Computed values

PET-MAD-S 1.6 (machine-learned potential) predicts that Cd1 S4 Zn3 (P3m1) has an average lattice thermal conductivity at 300 K of 9.584 W/mK, a lattice thermal conductivity perpendicular to the c axis at 300 K of 10.74 W/mK, a c-axis component of the lattice thermal conductivity tensor at 300 K of 7.272 W/mK and an isotopically pure lattice thermal conductivity κ_pure at 300 K, averaged over x, y and z of 10.10 W/mK.
GGA-PBEsol gives layered LiCoO₂ (R3̄m) an average lattice thermal conductivity at 300 K of 27.18 W/mK, a lattice thermal conductivity perpendicular to the c axis at 300 K of 36.91 W/mK, a c-axis component of the lattice thermal conductivity tensor at 300 K of 7.702 W/mK and an isotopically pure lattice thermal conductivity κ_pure at 300 K, averaged over x, y and z of 27.60 W/mK. As measured, it has a thermal conductivity of 4 W/(m K) (polycrystal, 280 K, steady-state).
PET-OMAD-S (machine-learned potential) gives B6As5N (P31m) an average lattice thermal conductivity at 300 K of 134.1 W/mK, a lattice thermal conductivity perpendicular to the c axis at 300 K of 138.5 W/mK, a c-axis component of the lattice thermal conductivity tensor at 300 K of 125.3 W/mK and an isotopically pure lattice thermal conductivity κ_pure at 300 K, averaged over x, y and z of 136.1 W/mK.
r²SCAN predicts that Si2Se3S (C2) has an average lattice thermal conductivity at 300 K of 7.466 W/mK and an isotopically pure lattice thermal conductivity κ_pure at 300 K, averaged over x, y and z of 7.789 W/mK.
PET-OMat-S (machine-learned potential) predicts that cubic ZnSe has an average lattice thermal conductivity at 300 K of 15.76 W/mK and an isotopically pure lattice thermal conductivity κ_pure at 300 K, averaged over x, y and z of 16.60 W/mK. As measured, it has a thermal conductivity of 0.19 W/(cm K) (298 K).
r²SCAN gives Na1 Sc1 Se2 (P3̄m1) an average lattice thermal conductivity at 300 K of 4.598 W/mK, a lattice thermal conductivity perpendicular to the c axis at 300 K of 5.824 W/mK, a c-axis component of the lattice thermal conductivity tensor at 300 K of 2.148 W/mK and an isotopically pure lattice thermal conductivity κ_pure at 300 K, averaged over x, y and z of 4.709 W/mK.
PET-MAD-S 1.6 (machine-learned potential) predicts that Be1 Te6 Zn5 (P3m1) has an average lattice thermal conductivity at 300 K of 20.15 W/mK, a lattice thermal conductivity perpendicular to the c axis at 300 K of 21.78 W/mK, a c-axis component of the lattice thermal conductivity tensor at 300 K of 16.90 W/mK and an isotopically pure lattice thermal conductivity κ_pure at 300 K, averaged over x, y and z of 21.08 W/mK.
PET-OMat-S (machine-learned potential) predicts that Cd1 Se6 Zn5 (P4̄m2) has an average lattice thermal conductivity at 300 K of 7.379 W/mK, a lattice thermal conductivity perpendicular to the c axis at 300 K of 8.141 W/mK, a c-axis component of the lattice thermal conductivity tensor at 300 K of 5.856 W/mK and an isotopically pure lattice thermal conductivity κ_pure at 300 K, averaged over x, y and z of 7.633 W/mK. When Cd1 Se6 Zn5 (alloy, F-43m) is measured, the thermal conductivity is 3.946 W/(m K) (295 K, photopyroelectric diffusivity and effusivity).